According to r2SCAN, L12 In3Sc (-1.5% biaxial strain in the (111) plane) has an average volume per atom of 22.3 Å^3/atom. In the lab, unstrained In3Sc (Pm-3m) shows a volume of 22.18 Å³/atom (diffraction).
According to HSE06@PBE, BaCaF4 (space group P4/mmm) (+3% biaxial strain in the (001) plane) has a calculated band gap of 8.28 eV.
At the LDA level, wurtzite CdSe (space group P63mc, No. 186) shows an average volume per atom of 27.2 Å^3/atom. When it is measured, the volume is 28.05 Å³/atom (diffraction).
According to MACE-MPA-0 (machine-learned potential), GaSb (space group P4/mmm, No. 123) has a formation energy from the elements of 0.09 eV atom⁻¹. In experiments on GaSb (F-43m), the formation enthalpy is -41.8 kJ/mol, or -0.217 eV/atom (298 K).
At the LDA level, W2SSe3 (space group P-3m1) (P-3m1 order with 5% unlike pairs) (remark: doubtful: it includes the strain energy of another functional's geometry) shows an energy per atom referenced to the P-3m1-ordered phase with 20% unlike pairs of 0.215 meV atom⁻¹.
At the PBE level, Ba2TiRuO6 (space group P4/mmm) (+1.5% biaxial strain in the (100) plane, other dimensions held) (remark: doubtful) shows a maximum spin magnetic moment on a single atom of 0.491 Bohr magnetons.
At the r2SCAN level, TaNb5N6 (space group Imm2) (-1% uniaxial strain along [001]) shows a density of states N(E) averaged over approximately EF ± 0.4 eV of 0.115 states/eV per atom, an energy relative to the unstrained structure of 2.025 meV atom⁻¹ and a uniaxial stress (tension positive) of -5.468 GPa.
At the MACE-MPA-0 (machine-learned potential) level, AgSn (space group Pm-3m, No. 221) shows an average volume per atom of 22.9 Å^3/atom.
At the HSE06@PBE level, BaN8Si6 (space group Imm2, No. 44) shows a calculated band gap of 4.57 eV.
At the PBE+SOC level, a sheet of HfSSe shows a calculated band gap of 0.62 eV.
According to PET-OMat-S (machine-learned potential), CuHf2Ni (space group Amm2, No. 38) (+1.6% biaxial strain in the (010) plane) has an energy relative to the unstrained structure of 4.554 meV atom⁻¹ and a mean in-plane stress σ∥ (positive = tensile) of 2.671 GPa.
According to PBE, B2 NiAl (space group Pm-3m) has an average volume per atom of 12.1 Å^3/atom. In experiments on it, the volume is 11.96 Å³/atom (diffraction).